Calculated properties

crystal, space group, theory, mean atomic volume [Å3/atom], experiment
NiZrF6, R-3, r2SCAN+U, 14.4, -
Ba3As4O12Br2, P-3, r2SCAN+rVV10, 17.3, -
Be3Sb2, Ia-3, r2SCAN, 19.1, -
cubic Laves phase YCo2, Fd-3m, PBE, 15.4, volume = 15.65 Å³/atom (diffraction)
Ba2Mn3CoAs4, C2/m, r2SCAN, 22.7, -
V4Zn5, I4/mmm, r2SCAN, 13.7, volume = 14.22 Å³/atom (diffraction)
MnTh2GeO3, P4/nmm, r2SCAN, 16.4, -
ThRuP, P63/mmc, r2SCAN+rVV10, 19.5, -
ordered FeSb0.5As0.5, Pmmn, r2SCAN, 16.6, -
W3Ir, P63/mmc, r2SCAN, 15.5, -
tavorite lithium iron hydroxyphosphate, -, r2SCAN+rVV10, 9.6, "volume = 9.71 Å³/atom (293 K, diffraction)"
Gd2BeO4, Pnma, r2SCAN, 13.5, -